Formula  Space group  System  Functional  Remark  Result  experiment
KO3Cl  Pnma  (100) surface, 20.7 Å film  HSE06@PBE  -  calculated smallest direct gap 7.027 eV  bulk KO3Cl (P21/m): band gap = 8.0 eV (reflection and photoemission yield spectra)
ordered Sn₀.₂₅Si₀.₁₂₅Ge₀.₆₂₅  Ima2  -  DFT-PBE  -  near-Fermi-level density of states (DOS, window half-width ≈ 0.4 eV) 0.099 states/eV per atom; energy relative to the composition-weighted average of Sn₃Ge₅ and Si₃Ge₅ in their Amm2 forms 29.57 meV/atom  -
Al5P2As3  R3m  (11-20) surface, 8.0 Å film  DFT-PBE  -  E_vac − E_VBM 5.50 eV  -
B2 YRh  Pm3̄m  (110) slab, 9.6 Å film  DFT-PBE  -  work function 3.56 eV  -
Sn₂GeSe₆  R3̄  -  PBE+D3(BJ)  -  unit-cell parameter a 6.515 angstrom; unit-cell edge length c 17.85 angstrom; density ρ 5.949 g/cm³; ⟨dNN⟩ 2.619 angstrom; average interlayer spacing 5.951 angstrom  -
Mo₄S₃Se₃Te₂  Pm  neutral Mo vacancy (site 1 of 4), 24-atom cell  PBE+D3(BJ)  -  average outward breathing displacement of the defect's nearest neighbours 0.041 angstrom; maximum host-atom displacement Δr_max 0.487 angstrom  -
cubic vanadium monoxide  -  -  DFT-r2SCAN  -  volume 9.0 Å^3/atom  volume = 8.74 Å³/atom (diffraction)
HfTiSe₂Te₂  P3m1  neutral Se vacancy (next to 3 Hf), 24-atom cell  PBE+D3(BJ)  -  near-Fermi-level density of states (DOS, window half-width ≈ 0.4 eV) 0.485 states/eV per atom  -
CoPdSi₂  P2₁  (100) slab, 13.8 Å film  DFT-PBEsol  -  near-Fermi-level density of states (DOS, window half-width ≈ 0.2 eV) 0.474 states/eV per atom  -
laitakarite (Bi₄Se₃)  -  neutral Se vacancy (3-fold site), under +0.8% of biaxial strain in the (0001) plane, 28-atom cell, Bi-rich  PBE+D4  doubtful: it includes the strain energy of another functional's geometry  E_f 1.40 eV  -
CoAuAl3  P3m1  neutral Al vacancy (9-fold site), 30-atom cell  DFT-PBE  -  near-Fermi-level density of states (DOS, window half-width ≈ 0.4 eV) 0.357 states/eV per atom  -
monoclinic lithium metaborate  -  neutral O vacancy (3-fold site), 32-atom cell  DFT-r2SCAN  -  average outward breathing displacement of the defect's nearest neighbours -0.296 angstrom; maximum host-atom displacement Δr_max 0.631 angstrom  -
SrCu₂Ga  R3̄m  (112̄0) slab, 6.3 Å film  DFT-PBEsol  -  surface energy σ 1.06 J/m2  -
GeSi₅  Imm2  (100) slab, 5.8 Å film, hydrogen-capped  DFT-PBE  doubtful: it includes the strain energy of another functional's geometry  γ (relative to bulk and molecular H₂) 0.170 J/m2  -
MoRu₃  P6₃/mmc  neutral Ru vacancy, 24-atom cell, Mo-rich  DFT (LDA)  -  E_f 2.86 eV  -
ordered AlP₀.₇₅As₀.₂₅  Amm2  Al-site Pb (next to 2 As and 2 P), 25% Pb  DFT-PBE  -  calculated electronic gap between occupied and empty levels 0.000 eV  -